Computed values

## Ti3Sc [Cmcm, no. 63]
DFT-HSE06 results
calculated Eg: 0.00 eV

## Nb3TiC2N2 [P4/mmm, no. 123]
PET-OMat-S (machine-learned potential) results
remark: without LO-TO splitting
maximum zone-center phonon frequency (no LO-TO splitting): 569 cm^-1

## IrTi5 [P4/mmm, no. 123]
DFT-PBEsol results
ρ(300 K): 67.4 micro-ohm cm

## CdRb2F2Br2 [I4/mmm, no. 139], on the lattice of Rb2CdF2Cl2
DFT-HSE06 results
calculated Eg: 4.69 eV

## CaAuHg3 [I4mm]
WC results
electronic DOS in a window of about ±0.2 eV centered on the Fermi energy: 0.421 states/eV per atom

## GaGdO3 [R-3c, no. 167]
DFT-r2SCAN results
largest on-site spin moment: 6.923 μB

## Al3GaBAs5 [R3m, no. 160], -0.75% biaxial strain in the (0001) plane
DFT-r2SCAN results
average volume per atom: 20.8 A^3/atom

## wurtzite BeO [P6_3mc, no. 186], -1.5% biaxial strain in the (11-20) plane
Tersoff (force field) results
strain energy: 5.543 meV atom⁻¹
⟨σ∥⟩ (tension positive): -8.181 GPa

## NiWS4 [P2/c]
DFT-PBEsol results
ΔEf: -0.43 eV per atom

## Cu2PdFe [P4mm, no. 99], +2% uniaxial strain along [100]
DFT-r2SCAN results
min. optical phonon freq. at Γ (imag. as negative): 117.1 cm^-1

## Hf2TiSSe5 [P3m1]
r²SCAN+D3(BJ) results
calculated direct band gap: 0.367 eV

## Zn4SSeTe2 [I-42m, no. 121]
AM05 results
calculated Eg: 1.01 eV

## BN [Fmm2, no. 42], +4.5% shear strain between [100] and [010]
rVV10 results
strain energy: 0.593 meV atom⁻¹
stress in shear: 0.462 GPa

## BAlNP [Pmc21]
DFT-PBEsol results
ΔEf: -0.44 eV per atom

## ordered K2S0.5Se0.5 [R-3m, no. 166]
DFT-PBEsol results
εs: 6.2

## Co4YMg [F-43m, no. 216]
DFT-PBEsol results
single-crystal elastic constant C44: 55.06 GPa
largest on-site spin moment: 1.301 μB
ν (Hill average): 0.356
polycrystalline longitudinal elastic wave velocity vl: 5.293 km/s
polycrystalline shear wave velocity: 2.502 km/s
θD^el: 349.8 K
experiment: ordered moment = 1 μB (for Co, spontaneous magnetization per Co atom)

## RhCoPd2As2 [P-4m2]
PET-OMat-S (machine-learned potential) results
min. optical phonon freq. at Γ (imag. as negative): 57.69 cm^-1

## PbO2 [C2/m, no. 12], +3% uniaxial strain along [010]
DFT-r2SCAN results
unit-cell parameter a: 15.46 Å
unit-cell parameter b: 3.498 Å
lattice parameter c: 4.908 Å
ρ_calc: 9.019 g/cm3
mean nearest-neighbor separation: 2.144 Å
shortest Pb–neighbor distance in the first coordination shell: 2.126 Å
experiment: unstrained PbO2 (tetragonal, P42/mnm): density = 9375 kg/m³ (293 K)

## ScAgSe2 [R-3m, no. 166]
DFT-PBEsol results
average volume per atom: 25.5 A^3/atom

## ordered Si0.5Ge0.375Sn0.125 [Cm, no. 8]
DFT-r2SCAN results
remark: without LO-TO splitting
maximum zone-center phonon frequency (no LO-TO splitting): 500 cm^-1

## WNbZrN3 [P-3m1, no. 164]
SevenNet-l3i5 (machine-learned potential) results
remark: without LO-TO splitting
maximum zone-center phonon frequency (no LO-TO splitting): 703 cm^-1

## AlGa2N2P [Imm2, no. 44], +1% biaxial strain in the (100) plane
DFT-HSE06 results
calculated direct band gap: 1.023 eV
strain energy: 2.815 meV atom⁻¹
⟨σ∥⟩ (tension positive): 3.283 GPa

## LaIrGe [P-6m2]
DFT-r2SCAN results
electronic DOS in a window of about ±0.2 eV centered on the Fermi energy: 0.935 states/eV per atom
⟨vF⟩: 3.430 10⁵ m/s
polarization-averaged intraband plasma energy: 4.221 eV
basal-plane Drude plasma energy ħω_p: 4.633 eV
unscreened plasma frequency along c: 3.246 eV
directionally averaged resistivity–mean free path product: 12.65 10⁻¹⁶ Ω m²

## B4CO4 [I-4, no. 82]
DFT-PBEsol results
bulk modulus B: 258 GPa

## Ca2LaTaO6 [C2/m], +2.25% shear strain between [100] and [010]
DFT-r2SCAN results
strain energy: 0.408 meV atom⁻¹
stress in shear: 0.409 GPa

## GaAl2CuLa [I4mm, no. 107], +1.5% biaxial strain in the (001) plane
r²SCAN+SOC results
average volume per atom: 19.6 A^3/atom

## CsH2I [Pmmn]
rVV10 results
min. optical phonon freq. at Γ (imag. as negative): -185.1 cm^-1

## RuIr3 [Pmmm]
DFT (LDA) results
remark: doubtful: it includes the strain energy of another functional's geometry
total-energy difference E − E_I4/mmm: 7.24 meV atom⁻¹

## Al3GaAsP2Sb [Cm, no. 8]
optPBE-vdW results
calculated Eg: 0.64 eV

## Zn3HfCd2 [P4/mmm, no. 123], on the lattice of Mg2HfZn3
PET-OMAD-S (machine-learned potential) results
min. optical phonon freq. at Γ (imag. as negative): 64.53 cm^-1

## LiAg3O2 [Pn-3m]
MS-PBEl results
electronic DOS in a window of about ±0.4 eV centered on the Fermi energy: 0.517 states/eV per atom

## Ga2S2Se [Imm2, no. 44]
PET-OMAD-S (machine-learned potential) results
remark: without LO-TO splitting
maximum zone-center phonon frequency (no LO-TO splitting): 331 cm^-1